First-principles data

With r²SCANh, we obtain for zinc aluminate spinel (space group Fd-3m) (remark: the highest polar mode's) a TO phonon at Γ of 666 cm⁻¹. Calculations on ferroelectric lithium tantalate (space group R3c) with HSE yield a computed band gap of 5.43 eV. In experiments on it, the band gap is 4.7 eV. With PBE+D3, we obtain for orthorhombic intermetallic CaBi₂ (space group Cmcm) a formation energy of -0.61 eV/atom. With LAK, we obtain for tetragonal barium manganese phosphide BaMn₂P₂ (space group I4/mmm) a computed band gap of 0.75 eV. Calculations on orthorhombic thallium tetrathiophosphate (Tl₃PS₄) (space group Pnma) with GGA-PBEsol yield a formation energy of -0.41 eV/atom. Calculations on niobium tin carbide MAX phase with HSEsol yield a bulk modulus of 193 GPa. Measurements on it find a bulk modulus of 180 GPa (211 MAX phase, hexagonal, powder, 300 K, high-pressure synchrotron XRD in DAC). With HSEsol, we obtain for α-tin selenide a formation energy of -0.45 eV/atom. In the lab, it shows a formation enthalpy of -88.6 kJ/mol. With r²SCAN, we obtain for tetragonal manganese distannide (MnSn₂) (space group I4/mcm) a spin moment of Mn of 3.71 μB. In experiments on it, the ordered moment is 2.33 μB (for Mn). Calculations on monoclinic copper oxysulfate (Cu₂O(SO₄)) (space group C2/m) with PBE+D3 yield a formation energy of -0.89 eV/atom. Measurements on it find a formation enthalpy of -1.213 eV/atom (single crystal, 298 K). Calculations on marcasite iron ditelluride with OFR2 yield a spin moment of Fe of 0.00 μB. With r²SCAN, we obtain for B33 PtZr a formation energy of -1.21 eV/atom. Measurements on PtZr (Cmcm) find a formation enthalpy of -190 kJ/mol. Calculations on rhombohedral boron carbide (space group R-3m) with HSE yield an electronic permittivity of 7.23. With MS2, we obtain for AuCu3-type Pt₃Lu a magnetic moment of 0.00 μB/atom. Calculations on orthorhombic PbAlO₄B (space group Pnma) with revPBE yield a bulk modulus of 65 GPa. With SCAN, we obtain for triclinic thallium niobium sulfide Tl₄Nb₂S₁₁ (space group P-1) a volume of 26.4 Å³/atom. In experiments on it, the volume is 25.44 Å³/atom (diffraction). With rev-vdW-DF2, we obtain for C14 Laves phase Mn₂Hf a lattice constant a of 4.859 Å and a lattice constant c of 8.082 Å. Measurements on it find a = 5.007, c = 8.237 Å (MgZn2 type (C14)). With revPBE, we obtain for rock-salt CaSe (space group Fm-3m) a lattice constant a of 6.021 Å. Measurements on it find a = 5.924 Å. With HSE, we obtain for Co3O4 (space group Fd-3m) a formation energy of -1.46 eV/atom. Measurements on Co3O4 (Fd-3m) find a formation enthalpy of -892 kJ/mol (298 K, thermochemical tables). Calculations on wurtzite GaN (space group P63mc) with r²SCAN0 yield an electronic permittivity of 4.87. Experiment gives GaN (P63mc) an electronic permittivity of 5.3. Calculations on rhombohedral sodium tantalum oxide Na₂Ta₄O₁₁ (space group R-3c) with HSE yield a formation energy of -2.84 eV/atom. With HSEsol, we obtain for kesterite-type copper zinc germanium selenide a formation energy of -0.50 eV/atom. With HSE, we obtain for Sc2Al (space group P63/mmc) a volume of 21.3 Å³/atom. With revTPSS, we obtain for orthorhombic lanthanum zirconium sulfide La₂ZrS₅ (space group Pnma) a lattice constant a of 11.404 Å, a lattice constant b of 8.270 Å and a lattice constant c of 7.389 Å. Measurements on it find a = 11.478, b = 8.201, c = 7.38 Å (100 K, diffraction, on the paper's own axes). Calculations on B2 ZnCu with r²SCAN yield an isotropic shear modulus of 40.1 GPa, an isotropic Young's modulus of 110 GPa, an isotropic Poisson's ratio of 0.366, an elastic constant C11 of 147 GPa, an elastic constant C12 of 130 GPa and an elastic constant C13 of 130 GPa. When it is measured, the shear modulus is 36.9 GPa (298 K, Hill average of single-crystal elastic constants, ultrasonic), the Poisson's ratio is 0.356 (298 K, adiabatic, Hill average of single-crystal elastic constants, ultrasonic), the C11 is 129 GPa and the C12 is 109.7 GPa (single crystal). When ZnCu (bcc) is measured, the Young's modulus is 98.067 GPa (polycrystal).